Computed values

According to r²SCAN+SOC, CuGdCaSe₂S (Cmcm) has an orbital moment μ_L of Gd for spins parallel to the a axis of 0.022 Bohr magnetons and an orbital moment μ_L of Gd for b-axis magnetisation of 0.022 Bohr magnetons.
At the DFT-r2SCAN level, the 193Ir Mössbauer parameters of AlIr₂Mg₃ (Fd-3m) shows an iridium quadrupole splitting Δ of -2.13 mm/s, an EFG V_zz (Ir) of -13.8 ×10²¹ V/m² and an EFG asymmetry (Ir) of 0.00.
According to r²SCAN+SOC, CaRh (Cmcm) has a magnetocrystalline anisotropy energy per unit volume of 0.042 MJ/m³ and a magnetic anisotropy ΔE of 0.021 meV per magnetic atom.
At the DFT-r2SCAN level, HfTaCo2Ir2Zn2 (P-4m2) shows an EFG asymmetry (Ta) of 0.00 and an EFG asymmetry (Co) of 0.21.
According to DFT-r2SCAN, SrCa2Zn (Cmcm) has a magnitude of C_Q(Ca) of 0.918 MHz, a Ca NQR frequency ν_NQR (highest line) of 0.187 MHz, an EFG V_zz (Zn) of -3.33 ×10²¹ V/m², an EFG asymmetry (Zn) of 0.47, a magnitude of C_Q(Zn) of 9.82 MHz and a Zn NQR frequency ν_NQR (highest line) of 2.83 MHz.
According to rVV10, B2 TiCo (Pm-3m) has an E_form of -0.42 eV atom⁻¹. Measurements on TiCo (Pm-3m) find a formation enthalpy of -82.6 kJ/mol (298 K, direct synthesis calorimetry).
At the r²SCAN with HSE06 band edges level, a substitutional aluminum impurity at the zinc site (Al_Zn) in Zn₇MgO₈ (Cm) (2a site, fractional coordinates 0.58, 0, 0.67, growth limit where the defect forms most readily) (remark: further charges may be stable) shows a defect formation energy ΔH_D,q (q = 0, E_F = E_V) of 0.40 eV.
According to r²SCAN+SOC, MnZr₂ (P-3m1) has an orbital magnetic moment of zirconium with spins along c of -0.012 Bohr magnetons and an orbital moment μ_L of Zr for spins parallel to the a axis of -0.009 Bohr magnetons.